Computed values

Formula, Symmetry, Case, experiment, Method, Remark, Result
Al4As4HgSe, R3m, -, -, evGW0@r2SCAN, -, calculated band gap E_g 2.08 eV
strontium diazenide, I4/mmm, -, -, r²SCAN, -, atomic volume 15.1 Å^3/atom
BaO8Sb2Zr, P-3m1, -, -, HSE, -, enthalpy of formation -2.07 eV atom⁻¹
O12SbY6, R-3, -, -, GGA-PBEsol, -, calculated band gap E_g 0.00 eV
AsPbSbZn, Cc, at the lattice parameters of ZnSnAsSb, -, r²SCAN, without LO-TO splitting, highest-frequency Γ mode without LO–TO splitting 252 1/cm
BeO, P42/mnm, -1.2% biaxial strain in the (100) plane, unstrained BeO (P42/mnm): volume 6.97 Å³/atom (diffraction), Tersoff (force field), -, atomic volume 7.8 Å^3/atom
GeLi2S3SeSn, Cm, -, -, HSE, -, average distance between S and its 3 nearest neighbours 2.394 Å; average distance between Se and its 3 nearest neighbours 2.521 Å
monoclinic AgCNS, -, at a pressure of 12 GPa, "AgCNS (C2/c) at ambient pressure: highest zone-centre phonon 2150 cm⁻¹ (powder, Raman)", r²SCAN, without LO-TO splitting, highest-frequency Γ mode without LO–TO splitting 2223 1/cm
Mg4Se3Te, P-43m, -, -, GGA-PBEsol, -, atomic volume 27.8 Å^3/atom
tetradymite-type Bi2Se2Te, -, "(0001) biaxial strain, ε = +1.5%", unstrained Bi2Se2Te (R-3m): volume 29.43 Å³/atom (diffraction), r2SCAN+D3(BJ), -, atomic volume 31.2 Å^3/atom
BiSbTe6Y2, Pm, -, -, r²SCAN, doubtful, electron effective mass 0.60 mₑ
Cd2Se5Zn3, Imm2, -, -, WC, -, calculated direct band gap 0.712 eV
AgAlMo2Ru4, R-3m, uniaxial [0001] strain of -2.4%, -, r²SCAN, -, average lateral strain 0.725 %
Sc3RhIn3Si2, P-62m, -, -, DFT-LDA, doubtful, density of states N(E) averaged over approximately E_F ± 0.2 eV 0.334 states/eV per atom
gallium nitride, -, "(10-10) biaxial strain, ε = +1%", "GaN (wurtzite, P63mc): a = 3.189, c = 5.186 Å (single crystal, 5e+19 carriers per cm³, 298 K, high-pressure grown platelets); unstrained GaN (wurtzite, P63mc): density 6.085 g/cm³", r²SCAN, -, lattice constant c 5.246 Å; volumetric mass density 5.997 g/cc; mean distance to the closest neighbouring atom 1.953 Å; shortest bond length from Ga to its first coordination sphere 1.953 Å; distance from Ga to its farthest first-shell neighbor 1.971 Å; out-of-plane strain ε_⊥ for the (10-10) orientation -0.608 %
Bi3CaSr, C2/c, -, -, HSE, -, density of states N(E) averaged over approximately E_F ± 0.4 eV 0.343 states/eV per atom; Γ-point frequency of the computational cell's topmost phonon branch 155.6 1/cm
GdZnAsO, R-3m, -, -, HSE, -, magnetic moment per atom 1.75 μB/atom
CGe6Si, R3m, -, -, MS-B86bl, -, calculated band gap E_g 0.00 eV
La2PtNiZn4, Amm2, on the lattice of La2PtAuZn4, -, r2SCAN+SOC, -, calculated band gap E_g 0.00 eV
Cu2Sr, P6/mmm, at the lattice parameters of SrZn2, -, GGA-PBEsol, -, bulk resistivity at room temperature 9.3 μΩ·cm
GeNO2Y, Imma, -, -, optB88-vdW, doubtful: it includes the strain energy of another functional's geometry, enthalpy of formation -2.02 eV atom⁻¹
Ag3BiCd2O6, C2/m, "(010) biaxial strain, ε = -1%", -, HSE, doubtful, calculated band gap E_g 0.87 eV
Mg2Hg2SSeTe2, Cmm2, on the lattice of Cd2Hg2SSeTe2, -, r²SCAN, -, mean distance to the closest neighbouring atom 2.647 Å; mean distance d_avg of the 4 nearest atoms from the Mg site 2.694 Å
Ag4GaGePt2, P-6m2, at the lattice parameters of Mg4Pt2GaGe, -, HSE, -, density of states N(E) averaged over approximately E_F ± 0.2 eV 0.336 states/eV per atom